## CaLa2Ru in R-3m
r2SCAN+rVV10 results
density of states within about 0.2 eV of the Fermi energy: 0.729 states/eV per atom
mean Fermi velocity ⟨v_F⟩: 3.199 10⁵ m/s

## tetragonal CaZn2SnSi in I-4m2
LDA results
remark: without LO-TO splitting
highest phonon wavenumber at q = 0 (without LO–TO splitting): 267 cm-1

## monoclinic Pd2Te2IBr3 in Pm
rVV10 results
formation energy from the elements: -0.54 eV/atom

## orthorhombic ordered Ba0.5Sr0.5O2 in Cmmm
LDA results
remark: without LO-TO splitting
highest phonon wavenumber at q = 0 (without LO–TO splitting): 957 cm-1

## Sc3GaO in Pmmm
PBEsol results
formation energy from the elements: -1.52 eV/atom

## Ta3MoW2B6 in C2
r2SCAN+SOC results
formation energy from the elements: -0.66 eV/atom

## Mg2ZrCu4Ge in P4/mmm
SevenNet-0 (machine-learned potential) results
min. optical phonon freq. at Γ (imag. as negative): 32.40 cm-1

## Cs2LaBiS4 in P2/m
r2SCAN+D4 results
electron effective mass: 0.41 m₀

## orthorhombic TiTa2Sb in Ama2
HSE06 results
remark: doubtful: the average over energy may be far from the value at the Fermi level itself, and can even change the other way
density of states within about 0.2 eV of the Fermi energy: 0.772 states/eV per atom

## tetragonal Zr5GeTa2C2 in I4/mmm
PBEsol results
density of states within about 0.4 eV of the Fermi energy: 0.833 states/eV per atom
Hill shear modulus: 57.58 GPa
Young's modulus (Voigt–Reuss–Hill average): 153.1 GPa
highest Γ-point phonon frequency of the simulation cell: 615.9 cm-1
Poisson's ratio (Voigt–Reuss–Hill average): 0.330
longitudinal sound velocity v_l (polycrystalline): 5.106 km s⁻¹

## trigonal ordered Sc0.25Al0.75N in P3m1, +1% (0001) biaxial strain
r2SCAN+rVV10 results
strain energy E_s: 2.470 meV per atom
average in-plane stress (tensile positive): 3.494 GPa

## V5Mo in P-3m1, +2.4% biaxial strain in the (0001) plane, other dimensions held
LDA results
density of states within about 0.2 eV of the Fermi energy: 1.510 states/eV per atom

## tetragonal Cs2CaCl4 in I4/mmm
LDA results
V/N: 32.3 Å³/atom

## orthorhombic Li3NbSe2Te2 in Cmm2
HSE06 results
calculated bandgap: 2.49 eV

## orthorhombic PbSn2S3 in Immm
PBEsol results
V/N: 24.3 Å³/atom

## rhombohedral AgRhS2 in R-3m
r2SCAN results
V/N: 19.3 Å³/atom

## half-Heusler NbRuSb in F-43m, -3.6% (001) biaxial strain
PBEsol results
strain energy E_s: 46.95 meV per atom
average in-plane stress (tensile positive): -11.01 GPa

## monoclinic CaSe3 in Pc
PBEsol results
bulk modulus B_0: 40 GPa

## NiAs-type titanium(II) sulfide
LDA results
min. optical phonon freq. at Γ (imag. as negative): 262.3 cm-1

## hexagonal KScTe2 in P63/mmc
LDA results
remark: doubtful
static ε_r: 16.9

## cubic In6Al2O in Fm-3m, keeping the Sc6Al2O lattice
r2SCAN results
remark: without LO-TO splitting
highest phonon wavenumber at q = 0 (without LO–TO splitting): 288 cm-1

## rhombohedral Cs3K2AuSb2 in R-3m, +2.4% (0001) biaxial strain
HSE06 results
calculated bandgap: 1.46 eV

## cubic VPt3 in Pm-3m, under uniaxial strain of -3% in the [001] direction
r2SCAN results
net magnetization: 0.34 μ_B/atom
experiment: unstrained VPt3 (Pm-3m): saturation moment per atom = 0.025 μB (4.2 K, high-field magnetization to 150 kOe)

## LiCuF2 in R-3m
DD-r2SCANH results
calculated minimum direct energy gap: 5.771 eV

## tetragonal HfZr2PbO8 in I-42m, at a pressure of 10 GPa
r2SCAN results
min. optical phonon freq. at Γ (imag. as negative): 65.72 cm-1
mean electronic dielectric constant ε_∞: 5.369
mean long-wavelength refractive index: 2.317
birefringence Δn (n_e − n_o): -0.128

## monoclinic ScNi2B2 in C2/c
PBEsol results
elastic Debye temperature θ_D: 490.2 K

## Ga7Sn3 in C2/m
BEEF-vdW results
V/N: 22.8 Å³/atom

## tetragonal MgSi4 in I4/m
r2SCAN results
ρ_0λ along c: 6.185 10⁻¹⁶ Ω m²

## tetragonal Ta3Pd2 in I4/mmm, +2% (001) biaxial strain
r2SCAN results
min. optical phonon freq. at Γ (imag. as negative): 95.70 cm-1

## KCuC2 in P4/mmm
rev-vdW-DF2 results
remark: without LO-TO splitting
highest phonon wavenumber at q = 0 (without LO–TO splitting): 1943 cm-1
experiment: KCuC2 (P42/mmc): highest zone-centre phonon = 1959 cm⁻¹ (powder, Raman)

## monoclinic calcium scandate (CaSc2O4) in P21/m
rigid-ion Morse (force field) results
V/N: 13.1 Å³/atom
experiment: CaSc2O4 (Pnma): volume = 12.20 Å³/atom (diffraction)

## tetragonal Ba4AsBiO in I4mm, keeping the Ba4SbBiO lattice
r2SCAN results
mean nearest-neighbour (NN) spacing: 2.975 Å
mean distance between the arsenic site and the 9 closest atoms: 3.617 Å